DFT results

| formula | symmetry | observed | functional | result |
|---|---|---|---|---|
| As | Pmma | As (R-3m): volume 21.53 Å³/atom (diffraction) | r2SCAN | average volume per atom 24.4 Å³/atom |
| Na2Mg(CO3)2 | R-3 | density 2.729 g/cm³ (288 K) | PBE0 | calculated smallest direct gap 7.49 eV; density 2.73 g/cm^3; E_compound − E_competing phases -10 meV per atom |
| GdPdAgIn | F-43m | - | r2SCAN | maximum local moment m_max 7.11 μB; magnetization 0.00 T; unsigned degree of spin polarisation at EF 0.0 %; ferromagnetic stabilization energy relative to the lowest competing magnetic order -1 meV per magnetic atom |
| Ti₃NiB₃ | Cmcm | - | r2SCAN | magnetic moment 0.00 μB/atom |
| LaCo₂B₂ | I4/mmm | - | r2SCAN | bulk modulus B0 144 GPa |
| CsPt₂HgCd₂ | Cmmm | - | the learned potential PET-MAD, at its own relaxed structure and not DFT's | volume V from ML-potential-only geometry optimization 25.72 Å³/atom; formation energy (MLIP relaxation, no DFT) -0.278 eV per atom; ML-predicted energy above hull at the ML-relaxed geometry 94 meV per atom |
| orthorhombic CaHfO3 | Pnma | - | r2SCAN+rVV10 | magnetic moment 0.00 μB/atom |
| TlNb2O4N | P21/m | - | r2SCAN+rVV10 | bulk modulus B0 71 GPa |